According to optB88-vdW, zinc-blende InSb (space group F-43m) (remark: without LO-TO splitting) has a top zone-centre optical mode of 166 cm⁻¹. In experiments on it, the highest zone-centre phonon is 179.6 cm⁻¹ (zincblende, 300 K, polarized micro-Raman).
According to MS2, rock salt NbC (remark: without LO-TO splitting) has a top zone-centre optical mode of 544 cm⁻¹. Experiment gives NbC (Fm-3m) a zone-centre TO phonon of 17 THz (zone-centre optical mode, TO and LO not distinguished).
According to BEEF-vdW, wolframite NiWO<sub>4</sub> (remark: without LO-TO splitting) has a top zone-centre optical mode of 824 cm⁻¹. Measurements on it find a highest zone-centre phonon of 892 cm⁻¹ (monoclinic wolframite, single crystal, 300 K, polarized Raman scattering).
At the vdW-DF2 level, rock salt SrS (remark: without LO-TO splitting) shows a top zone-centre optical mode of 173 cm⁻¹. When it is measured, the zone-centre TO phonon is 194 cm⁻¹ (NaCl type).
At the B3LYP level, T′-Nd<sub>2</sub>CuO<sub>4</sub> (remark: without LO-TO splitting) shows a top zone-centre optical mode of 509 cm⁻¹. When it is measured, the highest zone-centre phonon is 511 cm⁻¹ (tetragonal T' structure, single crystal, infrared reflectivity).
At the PBE+U level, Cr2 O4 Zn1 (space group Fd-3m, #227) (remark: without LO-TO splitting) shows a top zone-centre optical mode of 643 cm⁻¹. In the lab, it shows a highest zone-centre phonon of 692 cm⁻¹ (cubic spinel, single crystal, Raman scattering).
At the PET-OMAD, harmonic, on a structure that the potential relaxed and DFT didn't level, spinel ZnGa<sub>2</sub>O<sub>4</sub> (space group Fd-3m, #227) (remark: without LO-TO splitting) shows a top zone-centre optical mode of 677 cm⁻¹. Measurements on it find a highest zone-centre phonon of 714 cm⁻¹ (Raman).
At the BEEF-vdW level, rock-salt RbI (space group Fm-3m) (remark: without LO-TO splitting) shows a top zone-centre optical mode of 68 cm⁻¹. In the lab, RbI (Fm-3m) shows a highest zone-centre phonon of 76 cm⁻¹ (film, far-infrared transmission).